tetragonal Pb2HfRuO6 (P4mm), at p = 10 GPa
functional: PBE
lattice parameter along the a axis: 3.992 Å
unit-cell edge length c: 8.072 Å
crystallographic density D_x: 10.20 g/cm3
average nearest-neighbour interatomic distance: 2.112 Å
Ru-site bond length averaged over the 6 nearest neighbours: 1.989 Å

gamma-TeO2 (P2_12_12_1), +1.6% strain applied along the [100] axis
functional: PBE
lattice parameter along the a axis: 4.548 Å
cell parameter along the b axis: 5.108 Å
unit-cell edge length c: 8.805 Å
crystallographic density D_x: 5.183 g/cm3
average nearest-neighbour interatomic distance: 1.898 Å
d_min(Te–first shell): 1.882 Å
experimental value: TeO2 (P212121): a = 4.343 Å (single crystal, 296 K, single-crystal X-ray diffraction, on the paper's own axes); unstrained TeO2 (paratellurite, P41212): density = 6 g/cm³ (293 K)

YGdO3 (P3m1), +2% uniaxial strain along [1-100]
functional: PBEsol
lattice parameter along the a axis: 3.714 Å
unit-cell edge length c: 5.796 Å
crystallographic density D_x: 7.178 g/cm3
average nearest-neighbour interatomic distance: 2.274 Å
d_min(Gd–first shell): 2.223 Å
d_max from Gd to its first coordination shell: 2.639 Å

orthorhombic TiVSiGe (Pmm2), under biaxial strain of +1.2% in the (001) plane
functional: PBE
lattice parameter along the a axis: 3.277 Å
cell parameter along the b axis: 7.966 Å
unit-cell edge length c: 4.582 Å
crystallographic density D_x: 5.539 g/cm3
average nearest-neighbour interatomic distance: 2.598 Å
d_min(Ge–first shell): 2.588 Å